{"formula": "monoclinic AlNbO4", "sg": "C2/m", "xc": "PBEsol", "remark": "doubtful", "harmonic average of the effective mass of holes over crystal directions [m0]": 2.886}
{"formula": "AlB2-type VB2", "sg": "P6/mmm", "xc": "PBE", "atomic volume [Å3/atom]": 7.8, "lab value": "volume = 7.82 Å³/atom (diffraction)"}
{"formula": "Mg2SnBr6", "case": "sheet", "xc": "PBE", "a [Å]": 3.997, "b [Å]": 21.37, "mean NN distance [Å]": 2.736, "thickness d from the bottommost to the topmost atom [Å]": 3.281}
{"formula": "Na6CTe", "sg": "P-6m2", "xc": "MACE-MPA-0 (machine-learned potential)", "remark": "without LO-TO splitting", "highest-frequency Γ mode without LO–TO splitting [1/cm]": 353}
{"formula": "GeSiN2O", "sg": "Cm", "case": "-1.5% biaxial strain in the (001) plane, other dimensions held", "xc": "PBEsol", "conduction-band effective mass [m0]": 0.45}
{"formula": "MgCu2SiO4", "sg": "P-3m1", "xc": "r2SCAN", "remark": "doubtful", "N(E) within ~0.2 eV of EF [states/eV per atom]": 0.336}
{"formula": "pyrite-type CdS2", "xc": "MACE-MPA-0+D3(BJ) (machine-learned potential)", "atomic volume [Å3/atom]": 21.0}
{"formula": "YNaOS", "sg": "P3m1", "xc": "PBEsol", "remark": "without LO-TO splitting", "highest-frequency Γ mode without LO–TO splitting [1/cm]": 661}
{"formula": "BaMgFeH6", "sg": "F-43m", "xc": "GW (G₀W₀@PBE)", "theoretical lowest direct bandgap [eV]": 2.160}
{"formula": "SrEu3O4", "sg": "Pm-3m", "xc": "HSE06", "highest spin moment of any atom [Bohr magnetons]": 6.768}
{"formula": "2H-LiNbS2", "xc": "PBEsol", "atomic volume [Å3/atom]": 15.4, "lab value": "volume = 15.49 Å³/atom (diffraction)"}
{"formula": "Zn2SnGeN4", "sg": "Pc", "xc": "PBEsol", "remark": "without LO-TO splitting", "highest-frequency Γ mode without LO–TO splitting [1/cm]": 710}
{"formula": "HSnPO3", "case": "sheet", "xc": "PBEsol", "harmonic average of the effective mass of holes over crystal directions [m0]": 1.325}
{"formula": "IrAg", "sg": "Cmmm", "xc": "PBEsol", "atomic volume [Å3/atom]": 15.3}
{"formula": "B1 LiH", "case": "-0.8% uniaxial strain along [111]", "xc": "PET-OMAD-S (machine-learned potential)", "atomic volume [Å3/atom]": 7.8, "lab value": "unstrained LiH (Fm-3m): volume = 8.16 Å³/atom (diffraction)"}
{"formula": "Ti12In2TlSn", "sg": "P-6m2", "case": "+0.75% uniaxial strain along [0001]", "xc": "PET-MAD-S 1.6 (machine-learned potential)", "atomic volume [Å3/atom]": 18.1}
{"formula": "TiSi2O6", "sg": "C222", "case": "-1% biaxial strain in the (001) plane", "xc": "PBE", "a [Å]": 5.127, "b [Å]": 9.397, "unit-cell parameter c [Å]": 5.928, "crystal density [g/cm^3]": 2.326, "mean NN distance [Å]": 1.647, "shortest Si nearest-neighbour distance [Å]": 1.622}
{"formula": "gamma-Ge3N4", "sg": "Fd-3m", "xc": "revPBE", "atomic volume [Å3/atom]": 10.4}
{"formula": "Li2MnCl4", "sg": "Fmmm", "case": "+1.5% biaxial strain in the (001) plane", "xc": "PBE", "theoretical energy band gap [eV]": 2.39}
{"formula": "WTi2VS8", "sg": "Cmm2", "case": "+2.4% biaxial strain in the (001) plane", "xc": "r2SCAN", "theoretical energy band gap [eV]": 0.00}
{"formula": "VAu4", "sg": "I4/m", "case": "+1.2% biaxial strain in the (110) plane", "xc": "PBEsol", "theoretical energy band gap [eV]": 0.00}
{"formula": "ordered ZnS0.5Se0.5", "sg": "Cm", "xc": "HSE06@PBE", "theoretical energy band gap [eV]": 2.75}
{"formula": "CoAl2", "sg": "P-3m1", "xc": "SevenNet-0 (machine-learned potential)", "Hill-averaged shear modulus GH [GPa]": 29.57, "Hill-averaged Young's modulus [GPa]": 83.93, "elastic stiffness coefficient c11 [GPa]": 213.4, "elastic stiffness coefficient c12 [GPa]": 152.0, "elastic stiffness coefficient c13 [GPa]": 142.5, "elastic stiffness coefficient c33 [GPa]": 262.6}
{"formula": "ordered Mo0.5W0.5N", "sg": "P-6m2", "case": "-1% biaxial strain in the (0001) plane", "xc": "PBEsol", "N(E) within ~0.2 eV of EF [states/eV per atom]": 0.518, "strain-induced change in total energy [meV/atom]": 4.583, "half-trace of the in-plane stress tensor (compression negative) [GPa]": -7.176}